DFT results

* AgSnSb (silver tin antimonide) (P3m1, No. 156), -0.5% biaxial strain in the (0001) plane: DFT-r2SCAN cell length a 4.167 Å, unit cell dimension c 5.093 Å, calculated density 7.551 g cm⁻³, avg. NN distance r_NN 2.928 Å, minimum first-shell coordination distance d_min of Sn 2.954 Å, largest Sn–ligand distance in the first coordination shell 2.966 Å
* Sr₃ZrTi₂O₉ (strontium zirconium titanium oxide) (Cmmm, No. 65), at 6 GPa: DFT-r2SCAN cell length a 5.577 Å, lattice parameter b 16.74 Å, unit cell dimension c 3.974 Å, calculated density 5.316 g cm⁻³, avg. NN distance r_NN 2.093 Å, mean distance d_avg of the 12 nearest atoms from the Sr site 2.797 Å
* NaNCO (R3m), at 4 GPa: DFT-PBEsol cell length a 3.397 Å, unit cell dimension c 15.07 Å, calculated density 2.150 g cm⁻³, avg. NN distance r_NN 1.488 Å, minimum first-shell coordination distance d_min of C 1.187 Å, largest C–ligand distance in the first coordination shell 1.226 Å [observed: NaNCO (F5_1 type, R3m) at ambient pressure: density 1.937 g/cm³; NaNCO (R3m) at ambient pressure: a = 3.576, c = 15.1 Å]
* Ca₄AgPd₃Zn₂ intermetallic (C2, No. 5): DFT-r2SCAN cell length a 9.846 Å, lattice parameter b 5.708 Å, unit cell dimension c 8.628 Å, calculated density 5.471 g cm⁻³, avg. NN distance r_NN 2.762 Å, interaxial angle β in the conventional cell 116.0 degrees
* Cu₂MgCl₄ (copper magnesium chloride) (Fmm2, No. 42): DFT-PBEsol cell length a 7.547 Å, lattice parameter b 7.554 Å, unit cell dimension c 10.54 Å, calculated density 3.241 g cm⁻³, avg. NN distance r_NN 2.303 Å
* FeCo4Ni2 (R3m), -0.5% biaxial strain in the (0001) plane: DFT-PBEsol cell length a 2.438 Å, unit cell dimension c 42.42 Å, calculated density 9.329 g cm⁻³, avg. NN distance r_NN 2.436 Å, minimum first-shell coordination distance d_min of Ni 2.438 Å, largest Ni–ligand distance in the first coordination shell 2.466 Å
* SrScS₂ (strontium scandium sulfide) (R3̄m, No. 166): DFT-r2SCAN cell length a 3.901 Å, unit cell dimension c 19.83 Å, calculated density 3.749 g cm⁻³, avg. NN distance r_NN 2.733 Å
* Zr₅Ru₄Co intermetallic (P4/mmm, No. 123), at 12 GPa: DFT-r2SCAN cell length a 3.194 Å, unit cell dimension c 15.77 Å, calculated density 9.493 g cm⁻³, avg. NN distance r_NN 2.747 Å, minimum first-shell coordination distance d_min of Zr 2.709 Å, largest Zr–ligand distance in the first coordination shell 3.194 Å
* SnSi6C3Ge4 (R3m): DFT-r2SCAN cell length a 3.634 Å, unit cell dimension c 63.02 Å, calculated density 4.243 g cm⁻³, avg. NN distance r_NN 2.107 Å
* RuSe₄ (ruthenium selenide) (C2/m, No. 12): DFT-r2SCAN cell length a 11.83 Å, lattice parameter b 3.799 Å, unit cell dimension c 4.945 Å, calculated density 6.386 g cm⁻³, avg. NN distance r_NN 2.430 Å, interaxial angle β in the conventional cell 102.7 degrees
* TaTe₂ (tantalum telluride) (P6₃/mmc, No. 194): r2SCAN+rVV10 cell length a 3.699 Å, unit cell dimension c 27.67 Å, calculated density 8.837 g cm⁻³, avg. NN distance r_NN 2.797 Å, minimum nearest-neighbour distance for Ta 2.796 Å [observed: TaTe2 (C2/m): density 9.4 g/cm³]
* Ta₃MoN₂ (tantalum molybdenum nitride) (P3m1, No. 156): DFT-r2SCAN cell length a 3.070 Å, unit cell dimension c 9.624 Å, calculated density 14.10 g cm⁻³, avg. NN distance r_NN 2.157 Å, minimum first-shell coordination distance d_min of Mo 2.139 Å, largest Mo–ligand distance in the first coordination shell 2.139 Å
* ReTa₃S₆Se₂ (Imm2, No. 44): rVV10 cell length a 3.341 Å, lattice parameter b 25.07 Å, unit cell dimension c 5.780 Å, calculated density 7.404 g cm⁻³, avg. NN distance r_NN 2.489 Å
* BaTiAs₂ (barium titanium arsenide) (Cmcm, No. 63): DFT-r2SCAN cell length a 4.462 Å, lattice parameter b 18.48 Å, unit cell dimension c 5.151 Å, calculated density 5.240 g cm⁻³, avg. NN distance r_NN 2.679 Å
* Cs₂LiYI₆ (cesium lithium yttrium iodide) (Fm3̄m, No. 225): DFT-HSE06 cell length a 12.03 Å, calculated density 4.287 g cm⁻³, avg. NN distance r_NN 3.254 Å
* TiPt6Sn (P4/mmm): DFT-r2SCAN cell length a 3.967 Å, unit cell dimension c 7.982 Å, calculated density 17.68 g cm⁻³, avg. NN distance r_NN 2.760 Å
* Mg₃Y₂CuAu intermetallic (C2, No. 5), Amm2 order: DFT-PBEsol cell length a 4.422 Å, lattice parameter b 20.47 Å, unit cell dimension c 3.503 Å, calculated density 5.354 g cm⁻³, avg. NN distance r_NN 2.857 Å
* TlC4O2F2 (P-1), -1.5% uniaxial strain along [010]: DFT-r2SCAN cell length a 3.687 Å, lattice parameter b 6.683 Å, unit cell dimension c 10.16 Å, calculated density 4.473 g cm⁻³, avg. NN distance r_NN 1.483 Å, minimum first-shell coordination distance d_min of Tl 2.776 Å [observed: TlC4O2F2 (P-1): a = 3.718, b = 6.76, c = 10.202 Å (293 K, X-ray diffraction, on the paper's own axes)]
* chalcostibite CuSbS2 (Pnma), -3.6% uniaxial strain along [010]: DFT-HSE06 cell length a 6.085 Å, lattice parameter b 3.665 Å, unit cell dimension c 14.79 Å, calculated density 5.024 g cm⁻³, avg. NN distance r_NN 2.342 Å, minimum first-shell coordination distance d_min of Sb 2.427 Å [observed: CuSbS2 (orthorhombic chalcostibite, Pnma): a = 6.021, b = 3.802, c = 14.501 Å (powder XRD, on the paper's own axes); unstrained CuSbS2 (chalcostibite, Pnma): density 5.011 g/cm³ (calculated from X-ray cell)]
* CdHg₇Te₈ (cadmium mercury telluride) (C2/m, No. 12), at 2 GPa: DFT-PBEsol cell length a 27.55 Å, lattice parameter b 4.204 Å, unit cell dimension c 7.300 Å, calculated density 10.01 g cm⁻³, avg. NN distance r_NN 2.966 Å, minimum first-shell coordination distance d_min of Hg 2.968 Å
* Sc₅IrIn₄ intermetallic (P4/mmm, No. 123), +1% biaxial strain in the (001) plane: DFT-r2SCAN cell length a 3.244 Å, unit cell dimension c 20.34 Å, calculated density 6.797 g cm⁻³, avg. NN distance r_NN 3.021 Å, minimum first-shell coordination distance d_min of In 3.112 Å, largest In–ligand distance in the first coordination shell 3.244 Å
* Sc₄TeS₂ (Cmcm, No. 63), +1.5% biaxial strain in the (010) plane: DFT-r2SCAN cell length a 3.808 Å, lattice parameter b 12.02 Å, unit cell dimension c 12.68 Å, calculated density 4.255 g cm⁻³, avg. NN distance r_NN 2.578 Å, minimum first-shell coordination distance d_min of Sc 2.499 Å
* HgPbSSe (R3̄m, No. 166): DFT-r2SCAN cell length a 4.152 Å, unit cell dimension c 40.20 Å, calculated density 8.611 g cm⁻³, avg. NN distance r_NN 2.895 Å
* V5Au7 (C2/m): DFT-r2SCAN cell length a 8.993 Å, lattice parameter b 3.956 Å, unit cell dimension c 11.57 Å, calculated density 13.87 g cm⁻³, avg. NN distance r_NN 2.787 Å, interaxial angle β in the conventional cell 108.1 degrees